## CoNiSi2 (Pmn21), ε_biax = +2% in the (100) plane
PBE results
density of states within about 0.2 eV of the Fermi energy: 0.385 states/eV per atom
ΔE vs. the undeformed cell: 3.627 meV atom⁻¹
average of the two in-plane principal stresses (tension taken as positive): 2.607 GPa

## TaVS2Se2, 2D slab
WC results
work function φ: 5.08 eV

## CdZnSSe (P3m1)
PET-MAD-S 1.6 (machine-learned potential) results
G_VRH: 20.96 GPa
polycrystalline Young's modulus (Hill): 56.29 GPa
C11: 88.05 GPa
C12: 46.57 GPa
C13: 40.28 GPa
C33: 108.6 GPa

## Ga3Al3NSb5 (P3m1)
PBE results
calculated band gap: 0.00 eV

## L21 TaCo2Sn
PBEsol results
net magnetization: 0.36 μB per atom

## CaMg2Sb2 (P-3m1), cell parameters taken from CaMg2Bi2
MACE-MPA-0+D3(BJ) (machine-learned potential) results
G_VRH: 23.81 GPa
polycrystalline Young's modulus (Hill): 58.37 GPa
C11: 68.04 GPa
C12: 24.65 GPa
C13: 17.90 GPa
C33: 63.21 GPa

## GaAlAs2 (R3m), on the lattice of GaAlP2
HSE06@PBE results
calculated band gap: 1.91 eV

## 6H-SiC (P63mc), +1% biaxial strain in the (0001) plane
PBEsol results
cell length a: 3.111 Å
unit cell dimension c: 15.08 Å
ρ: 3.159 g/cm^3
nearest-neighbor distance averaged over all atoms: 1.893 Å
shortest C–neighbor distance in the first coordination shell: 1.891 Å
maximum first-shell bond length around carbon: 1.902 Å
experimental value: unstrained SiC (6H, P63mc): a = 3.081, c = 15.17 Å (300 K); unstrained SiC (α (6H), P63mc): density 3.2 g/cm³

## BaPbRu2O6 (Imm2)
TPSS results
density of states within about 0.2 eV of the Fermi energy: 0.302 states/eV per atom
spin polarization near EF: -66.83 %
largest atomic spin magnetic moment: 1.352 μ_B

## tetragonal PbTiO3 (P4mm), +0.8% biaxial strain in the (110) plane
PBE+U results
atomic volume: 14.1 Å^3/atom
experimental value: unstrained PbTiO3 (P4mm): volume 12.62 Å³/atom (298 K, diffraction)

## MgPbO2 (P4mm)
rev-vdW-DF2 results
C33: 13.13 GPa
C44: 1.98 GPa
Poisson's ratio (Voigt–Reuss–Hill average): 0.299

## CaZnSeTe (P3m1)
PBEsol results
C11: 51.05 GPa
C12: 30.82 GPa
C13: 33.56 GPa
C33: 53.70 GPa
C44: -1.31 GPa

## TaWCrC (P-3m1), +2.4% axial strain in the [0001] direction
LDA results
mean strain normal to the load axis: -0.556 %

## CaMn2SbBi (P3m1), -1.6% axial strain in the [11-20] direction
LDA results
net magnetization: 0.00 μB per atom

## pyrochlore Sb2Pb2O7, +1% axial strain in the [110] direction
PET-OMAD-S (machine-learned potential) results
ΔE vs. the undeformed cell: 0.749 meV atom⁻¹
uniaxial tensile stress (negative in compression): 1.682 GPa

## Ge2SiN4 (Cc), -1% axial strain in the [010] direction
PBEsol results
calculated smallest direct gap: 2.681 eV

## GaAlN2 (P3m1), ε_biax = +1.5% in the (11-20) plane
PBE results
CBM effective mass: 0.21 m_e

## Ta2SiS2 (R-3m), ε_biax = -1.5% in the (0001) plane
PBE+D3(BJ) results
density of states within about 0.2 eV of the Fermi energy: 0.425 states/eV per atom
ΔE vs. the undeformed cell: 5.253 meV atom⁻¹
average of the two in-plane principal stresses (tension taken as positive): -2.816 GPa

## GeAs2S2Te2 (Cm), P = 4 GPa
PBEsol results
atomic volume: 22.8 Å^3/atom

## MnFeNi6 (P4/mmm), ε_biax = -0.75% in the (110) plane
PET-OMat-S (machine-learned potential) results
atomic volume: 11.0 Å^3/atom

## BaCaTi2O6 (P4/mmm), ε_biax = +1.5% in the (110) plane
MACE-MPA-0 (machine-learned potential) results
atomic volume: 12.7 Å^3/atom

## lithium metaarsenate (R-3c), +1.5% equibiaxial strain in (0001), other strain components zero
PBEsol results
remark: doubtful
directionally averaged hole effective mass (harmonic mean): 1.484 m_e

## GeSi3 (R3m), ε_biax = +4.5% in the (0001) plane
GFN1-xTB (tight binding) results
ΔE vs. the undeformed cell: 42.21 meV atom⁻¹
average of the two in-plane principal stresses (tension taken as positive): 5.897 GPa

## LaBN2 (P-1)
HSE06@PBE results
calculated band gap: 3.44 eV

## Cu6AlPb (Pmm2)
PBEsol results
density of states within about 0.2 eV of the Fermi energy: 0.297 states/eV per atom

## Sb2Al3P4As (R3m)
PBEsol results
formation energy: -0.09 eV/atom

## BC8 germanium
TPSS results
atomic volume: 21.7 Å^3/atom
experimental value: Ge (Fd-3m): volume 22.63 Å³/atom (298 K, diffraction)

## BaSrF4 (P4/mmm)
HSE06 results
calculated smallest direct gap: 8.594 eV

## TiSiO4 (Cmmm)
PBEsol+U results
atomic volume: 9.1 Å^3/atom

## ZrNb2N3 (P-3m1), at 4 GPa
PBEsol results
cell length a: 3.124 Å
unit cell dimension c: 7.630 Å
ρ: 8.215 g/cm^3
nearest-neighbor distance averaged over all atoms: 2.199 Å
shortest Nb–neighbor distance in the first coordination shell: 2.190 Å
maximum first-shell bond length around niobium: 2.191 Å

## MgVHg6 (P-6m2)
r2SCAN results
density of states within about 0.2 eV of the Fermi energy: 0.586 states/eV per atom
spin polarization near EF: 43.66 %
largest atomic spin magnetic moment: 2.899 μ_B

## LaBi2FeO6 (R3), P = 20 GPa
r2SCAN results
largest atomic spin magnetic moment: 4.044 μ_B